rhombohedral CuCN$_2$ (copper(II) cyanamide) in R-3m, ε_[0001] = -4.5%, uniaxial / r2SCAN / a-axis length: 3.231 Å / lattice constant c: 13.33 Å / theoretical density: 4.280 g/cm³ / mean nearest-neighbor separation: 1.449 Å / d$_{min}$(N–first shell): 1.228 Å / maximum distance from N to its first-shell neighbors: 1.228 Å
Ge6S3Se2Te in Cm / PBEsol / a-axis length: 12.82 Å / lattice constant b: 3.889 Å / lattice constant c: 11.21 Å / theoretical density: 5.271 g/cm³ / mean nearest-neighbor separation: 2.568 Å / angle β between the conventional lattice vectors a and c: 112.8 degrees
cubic MnIn$_{12}$ in Im-3 / r2SCAN / a-axis length: 8.673 Å / theoretical density: 7.294 g/cm³ / mean nearest-neighbor separation: 3.124 Å / d$_{min}$(In–first shell): 3.124 Å / maximum distance from In to its first-shell neighbors: 3.307 Å
chalcopyrite copper indium ditelluride, (001) biaxial strain, ε = +2% / HSE06 / a-axis length: 6.372 Å / lattice constant c: 12.22 Å / theoretical density: 5.804 g/cm³ / mean nearest-neighbor separation: 2.676 Å / d$_{min}$(Cu–first shell): 2.628 Å / maximum distance from Cu to its first-shell neighbors: 2.628 Å [expt.: unstrained CuInTe2 (I-42d): a = 6.179, c = 12.36 Å; unstrained CuInTe2 (chalcopyrite, I-42d): density 6.1 g/cm³]
LaFeSi in P4/nmm / r2SCAN / a-axis length: 4.081 Å / lattice constant c: 7.237 Å / theoretical density: 6.140 g/cm³ / mean nearest-neighbor separation: 2.542 Å / d$_{min}$(Si–first shell): 2.311 Å / maximum distance from Si to its first-shell neighbors: 2.311 Å [expt.: a = 4.062, c = 7.179 Å (PbFCl type)]
orthorhombic InS (indium(II) sulfide) in Pnnm / HSE06 / a-axis length: 4.885 Å / lattice constant b: 10.55 Å / lattice constant c: 3.952 Å / theoretical density: 4.791 g/cm³ / mean nearest-neighbor separation: 2.516 Å / d$_{min}$(In–first shell): 2.516 Å [expt.: a = 4.451, b = 10.65, c = 3.946 Å (orthorhombic, single crystal, 275 K, single-crystal X-ray diffraction, on the paper's own axes), density 5.2 g/cm³ (orthorhombic, 298 K)]
In2B2P3As in P3m1 / r2SCAN+rVV10 / a-axis length: 3.106 Å / lattice constant c: 17.14 Å / theoretical density: 4.860 g/cm³ / mean nearest-neighbor separation: 2.123 Å
tetragonal WOBr$_4$ (tungsten tetrabromide oxide) in I4, (001) biaxial strain, ε = -0.75% / r2SCAN+rVV10 / a-axis length: 8.981 Å / lattice constant c: 3.847 Å / theoretical density: 5.561 g/cm³ / mean nearest-neighbor separation: 2.230 Å / d$_{min}$(Br–first shell): 2.459 Å / maximum distance from Br to its first-shell neighbors: 2.459 Å [expt.: unstrained WOBr4 (I4): a = 8.96, c = 3.93 Å]
monoclinic C$_{32}$H$_{16}$O$_6$ in P2$_1$/c, at 3 GPa / r2SCAN+D3(BJ) / a-axis length: 7.078 Å / lattice constant b: 6.734 Å / lattice constant c: 20.19 Å / theoretical density: 1.761 g/cm³ / mean nearest-neighbor separation: 1.177 Å / d$_{min}$(C–first shell): 1.076 Å
monoclinic C$_{12}$H$_{28}$NiP$_2$Se$_4$ in P2$_1$/c, at 3 GPa / r2SCAN+rVV10 / a-axis length: 8.810 Å / lattice constant b: 9.983 Å / lattice constant c: 12.19 Å / theoretical density: 2.410 g/cm³ / mean nearest-neighbor separation: 1.239 Å / d$_{min}$(P–first shell): 1.806 Å [expt.: C12H28NiP2Se4 (P21/c): a = 9.287 Å (single crystal, 100 K, single-crystal X-ray diffraction, on the paper's own axes)]
tetragonal NaLiBeGeSe$_4$ in I-4 / HSE06 / a-axis length: 6.213 Å / lattice constant c: 9.576 Å / theoretical density: 3.840 g/cm³ / mean nearest-neighbor separation: 2.385 Å / d$_{min}$(Se–first shell): 2.248 Å / maximum distance from Se to its first-shell neighbors: 2.829 Å
tetragonal PbHg$_4$S$_5$ in I4/mmm, at 0.5 GPa / r2SCAN / a-axis length: 4.001 Å / lattice constant c: 27.55 Å / theoretical density: 8.810 g/cm³ / mean nearest-neighbor separation: 2.711 Å / d$_{min}$(S–first shell): 2.668 Å / maximum distance from S to its first-shell neighbors: 2.862 Å
tetragonal Rb$_2$NiF$_4$ in I4/mmm, parallel magnetic moments / PBEsol / a-axis length: 4.075 Å / lattice constant c: 13.59 Å / theoretical density: 4.498 g/cm³ / mean nearest-neighbor separation: 2.243 Å [expt.: Rb2NiF4 (tetragonal, I4/mmm): a = 4.087, c = 13.71 Å (X-ray powder diffraction)]
RuGe in C2/m, +1% uniaxial strain along [001] / PBEsol / a-axis length: 11.59 Å / lattice constant b: 3.821 Å / lattice constant c: 5.603 Å / theoretical density: 9.599 g/cm³ / mean nearest-neighbor separation: 2.495 Å / d$_{min}$(Ru–first shell): 2.460 Å
tetragonal zircon bismuth vanadium tetraoxide / r2SCAN / a-axis length: 7.309 Å / lattice constant c: 6.454 Å / theoretical density: 6.240 g/cm³ / mean nearest-neighbor separation: 1.829 Å / d$_{min}$(Bi–first shell): 2.386 Å / maximum distance from Bi to its first-shell neighbors: 2.512 Å [expt.: a = 7.307, c = 6.466 Å, density 6.25 g/cm³ (dreyerite, X-ray)]
Cd2SeTe in P4/nmm / r2SCAN / a-axis length: 4.176 Å / lattice constant c: 11.81 Å / theoretical density: 6.955 g/cm³ / mean nearest-neighbor separation: 2.829 Å / d$_{min}$(Cd–first shell): 2.765 Å / maximum distance from Cd to its first-shell neighbors: 3.220 Å